HfTiAu2 (space group C2/m) (+3.6% uniaxial strain along [100]) was studied in hybrid DFT (HSE06), where its near-Fermi-level density of states (DOS, window half-width ≈ 0.2 eV) equals 0.313 states/eV per atom, its degree of spin polarisation around EF equals 1.92 % and its maximum local spin moment equals 1.306 μB. Experimentally, MnF2 (P42/mnm) has a volume of 13.10 Å³/atom (diffraction). MnF2 (space group I4/mmm) was studied in HISS, where its atomic volume equals 12 Å3/atom. Within MACE-MPA-0 (machine-learned potential), Cd3Be5S4Se4 (space group P3m1) is found to have an atomic volume of 20 Å3/atom. Mn6ZnSn (space group P-6m2) was studied in PET-OMat-S (machine-learned potential) (remark: not the ground state), where its atomic volume equals 13 Å3/atom. NbAg2 (space group P6/mmm) (+3.38% shear strain between [0001] and [1-100]) was studied in SCAN, where its near-Fermi-level density of states (DOS, window half-width ≈ 0.2 eV) equals 0.274 states/eV per atom and its mean carrier speed at the Fermi energy equals 5.380 10⁵ m/s. PuGa (space group I4/mmm) was studied in DFT-PBEsol, where its near-Fermi-level density of states (DOS, window half-width ≈ 0.2 eV) equals 2.244 states/eV per atom, its degree of spin polarisation around EF equals 81.34 % and its maximum local spin moment equals 5.253 μB. Pd2Cu13 (space group P-1) (+3% biaxial strain in the (001) plane, other dimensions held) was studied in HISS, where its near-Fermi-level density of states (DOS, window half-width ≈ 0.4 eV) equals 0.237 states/eV per atom. B2 TiRu (space group Pm-3m) (-0.5% uniaxial strain along [111]) was studied in DFT (r2SCAN), where its near-Fermi-level density of states (DOS, window half-width ≈ 0.2 eV) equals 0.232 states/eV per atom, its mean carrier speed at the Fermi energy equals 6.970 10⁵ m/s, its strain energy per atom equals 0.319 meV/atom and its uniaxial stress σ (positive in tension) equals -1.174 GPa. Within DFT-PBEsol, BaCu2Ga5 (space group Immm) is found to have a calculated energy gap of 0.0 eV. Within r²SCAN+SOC, Ir4Pt6Ni2CuAu3 (space group P1) (at 3 GPa) is found to have a near-Fermi-level density of states (DOS, window half-width ≈ 0.4 eV) of 1.025 states/eV per atom. Measurements on CaSi2O5 (C2/c) find a volume of 10.00 Å³/atom (diffraction). Within DFT-PBEsol, CaSi2O5 (space group Cmcm) is found to have an atomic volume of 13 Å3/atom. Within DFT (r2SCAN), NbCu2 (space group Immm) is found to have a near-Fermi-level density of states (DOS, window half-width ≈ 0.2 eV) of 0.429 states/eV per atom and a mean carrier speed at the Fermi energy of 4.775 10⁵ m/s. Be2Zn3S5 (space group R3m) (at 2.5 GPa) was studied in DFT-PBEsol, where its atomic volume equals 17 Å3/atom. Fe7Ni2 (space group P-3m1) (+3.6% biaxial strain in the (0001) plane) was studied in MEAM (force field), where its strain energy per atom equals 31.44 meV/atom and its average of the two in-plane principal stresses (tension taken as positive) equals 11.24 GPa. Within DFT (r2SCAN), Mg2PtPd3 (space group Cmmm) is found to have a calculated energy gap of 0.0 eV. MnCo2Ni9 (space group P4/mmm) was studied in DFT (r2SCAN), where its transverse wave speed cT in a polycrystalline solid equals 2.856 km s⁻¹ and its Debye temperature ΘD from the average sound velocity equals 431.8 K. La2PdNiBi2 (space group P-6m2) was studied in DFT (r2SCAN), where its atomic volume equals 26 Å3/atom. MgGaScSe2STe (space group P1) was studied in SG4, where its directionally averaged hole effective mass (harmonic mean) equals 1.030 m_0. ordered Cd0.5Hg0.5S0.5Se0.5 (space group Ima2) (+3% biaxial strain in the (001) plane) was studied in DFT (r2SCAN), where its maximum first-shell Hg–neighbour separation r_max equals 2.679 Å and its strain component in the direction normal to (001) equals -4.654 %. RhCo3 (space group P-6m2) (+1% uniaxial strain along [0001]) was studied in DFT (LDA), where its near-Fermi-level density of states (DOS, window half-width ≈ 0.2 eV) equals 1.291 states/eV per atom, its mean carrier speed at the Fermi energy equals 2.633 10⁵ m/s, its degree of spin polarisation around EF equals -7.10 % and its maximum local spin moment equals 1.654 μB. Within DFT (r2SCAN), Sc4TiMnPt6 (space group P-3m1) (on the lattice of Sc4TiMnNi6) is found to have a near-Fermi-level density of states (DOS, window half-width ≈ 0.4 eV) of 0.565 states/eV per atom, a degree of spin polarisation around EF of -5.58 % and a maximum local spin moment of 3.301 μB. Ge3Si3N8 (space group R3) (-0.75% biaxial strain in the (0001) plane) was studied in AM05, where its calculated direct gap Eg,dir equals 3.294 eV. Sn4C3O (space group R-3m) was studied in DFT (LDA), where its near-Fermi-level density of states (DOS, window half-width ≈ 0.2 eV) equals 0.227 states/eV per atom. Within DFT-PBEsol, W2Ir4CuNi (space group P4/nmm) is found to have an atomic volume of 14 Å3/atom. Within r²SCAN+rVV10, Pt4GeTe5 (space group R-3m) (remark: doubtful: it includes the strain energy of another functional's geometry) is found to have a formation enthalpy of -0.2 eV atom⁻¹. As measured, unstrained Y2O3 (cubic bixbyite, Ia-3) has an optical gap of 5.71 eV (powder, diffuse reflectance). Within hybrid DFT (HSE06), A-type Y2O3 (space group P-3m1) (-1% uniaxial strain along [11-20]) is found to have a calculated energy gap of 5.8 eV. Within rVV10, Hf4NbWSe6Te6 (space group P1) is found to have a D_calc of 7.486 g cm⁻³, a mean nearest-neighbour (NN) spacing of 2.682 Å, a lattice parameter a of 7.561 Å, a lattice parameter b of 7.573 Å, a c of 10.02 Å and a mean W-site bond distance (CN = 6) of 2.749 Å. Within MS-PBEl, ZrNbSi2Bi2 (space group P4mm) is found to have a near-Fermi-level density of states (DOS, window half-width ≈ 0.2 eV) of 0.296 states/eV per atom. Within DFT (r2SCAN), KZr2PbO6 (space group C2/c) is found to have a formation enthalpy of -2.7 eV atom⁻¹. LaCmBr3Cl3 (space group P-6) (+3% uniaxial strain along [11-20]) was studied in optB86b-vdW+U, where its maximum local spin moment equals 6.882 μB. Within DFT-PBEsol, Co5RuAl6 (space group Cmmm) is found to have an atomic volume of 12 Å3/atom. Experiment gives unstrained Fe (Im-3m) a band gap of 0 eV (a metal, no gap). Within rMS-RPBEl, Fe (space group Fm-3m) (+0.5% uniaxial strain along [111]) is found to have a calculated energy gap of 0.0 eV.